First-principles data

Calculations on AlSb with PBE (remark: doubtful) yield an average electron effective mass of 0.17 m0. Measurements on it find an electron mass of 0.4 m_e (zincblende).
With PBEsol, we obtain for Na4CuO3 in Cc an atomic volume of 14.3 A^3/atom.
Calculations on GaB4P5 in Cm with PBE yield a theoretical band-gap energy of 0.46 eV.
Calculations on CsCl-type RuSi in Pm-3m with PBEsol yield a bulk modulus of 278 GPa.
Calculations on NiCoFe2 in P4/mmm (-2.25% uniaxial deformation along [100], cell otherwise fixed) with rev-vdW-DF2 (remark: doubtful: it includes the strain energy of another functional's geometry) yield a strain energy Es of 9.171 meV/atom.
Calculations on MnSiN2 in Cm (uniaxial [001] strain of -1.5%) with PBEsol yield an atomic volume of 9.4 A^3/atom. In experiments on unstrained MnSiN2 (Pna21), the volume is 10.83 Å³/atom (diffraction).
Calculations on ZnP4 in P21/c (lattice parameters set to CdP4 values) with PBEsol yield an average electron effective mass of 0.42 m0.
With PBE, we obtain for ZrHfO4 in Pmmn an a-axis length of 3.608 Å, a b lattice parameter of 3.608 Å, a unit-cell edge length c of 10.49 Å, a theoretical density of 8.113 g/cm3, an average nearest-neighbor distance of 2.076 Å and a shortest Zr–X distance (X any atom) of 2.075 Å.
Calculations on GeFe2O4 in Fd-3m (at 6 GPa) with revPBE yield a density of states N(E) averaged over approximately EF ± 0.4 eV of 0.466 states/eV per atom, a spin polarisation near the Fermi level of -99.28 % and a max. atomic spin moment ms of 3.578 Bohr magnetons. Experimentally, GeFe2O4 (Fd-3m) has an ordered moment of 3 μB (for Fe, give or take 0.1, in a non-coplanar order with six propagation vectors, by neutron diffraction, on a single crystal).
Calculations on Ag2RbI3 in Cmcm with HSE06@PBE yield a theoretical minimum direct band gap of 3.176 eV.
With r2SCAN, we obtain for NaCsGe2Br6 in Pm a theoretical minimum direct band gap of 3.451 eV.
With PBEsol, we obtain for Al2FeLa3O9 in P4/mmm (-2.4% (001) biaxial strain) a density of states N(E) averaged over approximately EF ± 0.4 eV of 0.156 states/eV per atom, a spin polarisation near the Fermi level of -46.15 %, a max. atomic spin moment ms of 1.908 Bohr magnetons, a strain energy Es of 17.39 meV/atom and a ⟨σ∥⟩ (tension positive) of -11.19 GPa.